- TaMo2 (Cmcm): DFT (PBEsol) atomic volume 16.0 Å3/atom
- rhombohedral Ge₂Pb₇C (#160): DFT (PBEsol) atomic volume 32.4 Å3/atom
- Sr2AlNbO6 (P4/mmm): r2SCAN meta-GGA atomic volume 12.0 Å3/atom
- tetragonal Ti-Zn compound TiZn (#129): r2SCAN meta-GGA atomic volume 15.4 Å3/atom
- orthorhombic ordered Na₀.₂₅Li₀.₇₅Cl (#44): HSE06 hybrid DFT atomic volume 21.7 Å3/atom
- orthorhombic TiAgCuFr₂S₄ (#21), +1% [010] uniaxial strain: SCAN+rVV10 atomic volume 26.7 Å3/atom
- Ti4Ag (I4/mmm): optB86b-vdW atomic volume 16.8 Å3/atom
- Ti2GeO6 (P-31m): r2SCAN meta-GGA atomic volume 9.7 Å3/atom
- rhombohedral Cu₄SiP (#166): DFT (PBEsol) atomic volume 13.4 Å3/atom
- Nb5Mo (Cmmm): r²SCAN+D3(BJ)-ATM atomic volume 17.4 Å3/atom
- B19 PdTi (#51), under biaxial strain of +2.4% in the (100) plane: HSE06 hybrid DFT atomic volume 15.7 Å3/atom; vs experimental value: unstrained PdTi (Pm-3m): volume = 16.08 Å³/atom (diffraction)
- rhombohedral calcium bismuth hafnium oxide (CaBi₂HfO₆) (#146): DFT (PBEsol) atomic volume 14.7 Å3/atom
- hexagonal Cu-Sn compound Cu₃Sn (#194): BEEF-vdW atomic volume 15.0 Å3/atom; vs experimental value: Cu3Sn (Cmcm): volume = 14.28 Å³/atom (293 K, diffraction)
- tetragonal barium beryllium nitride (Ba₂BeN₂) (#139): r2SCAN meta-GGA atomic volume 20.4 Å3/atom
- SrB2PtO6 (R-3), +1% biaxial strain in the (11-20) plane: r2SCAN meta-GGA atomic volume 11.7 Å3/atom
- rhombohedral ordered Cd₀.₂Zn₀.₈S₀.₄Se₀.₆ (#160): DFT (PBEsol) atomic volume 22.1 Å3/atom
- WSe3 (Pbcm): DFT (PBEsol) atomic volume 37.7 Å3/atom
- trigonal cesium rubidium bromide (CsRb₂Br₃) (#164): r2SCAN meta-GGA atomic volume 43.9 Å3/atom
- hexagonal GaBr₂I (#194), under biaxial strain of -0.5% in the (112̄0) plane: r2SCAN meta-GGA atomic volume 41.0 Å3/atom
- AlB2-type ScB2 (P6/mmm): OFR2 atomic volume 10.0 Å3/atom; vs experimental value: volume = 10.08 Å³/atom (diffraction)
- YScGe2O7 (C2), -2.4% biaxial strain in the (001) plane: MACE-MPA-0 (machine-learned potential) atomic volume 13.2 Å3/atom
- cubic tantalum germanide (TaGe) (#225): HSE06 hybrid DFT atomic volume 17.8 Å3/atom
- monoclinic ordered GaP₀.₄As₀.₆ (#5): GFN1-xTB (tight binding) atomic volume 23.3 Å3/atom
- rhombohedral calcium bismuth bromide (Ca₂BiBr) (#166): optB88-vdW atomic volume 33.1 Å3/atom
- tetragonal Cu-In compound CuIn₂ (#123): DFT (PBEsol) atomic volume 20.7 Å3/atom
- cubic Zr-W-Ti compound ZrWTi₂ (#225): r2SCAN meta-GGA atomic volume 17.6 Å3/atom
- orthorhombic Pd-In compound PdIn₃ (#63): SG4 (remark: doubtful: it relaxed to a cell whose proportions differ from the given one's by over 8%) atomic volume 22.6 Å3/atom
- monoclinic silver lead oxide (Ag₂PbO₂) (#15), under biaxial strain of +2.4% in the (010) plane: r²SCAN+rVV10 atomic volume 17.2 Å3/atom; vs experimental value: unstrained Ag2PbO2 (C2/c): volume = 17.30 Å³/atom (diffraction)
- TiNi6P4 (P-6m2): r2SCAN meta-GGA atomic volume 11.5 Å3/atom
- hexagonal ordered Sn₀.₅Ge₀.₅ (#187): HSE12 atomic volume 28.5 Å3/atom
- MoRu5Si4 (P4/mmm): PET-MAD-S 1.6 (machine-learned potential) atomic volume 12.8 Å3/atom
- Cd2HgMgS4 (Pmm2): r²SCAN+SOC atomic volume 24.7 Å3/atom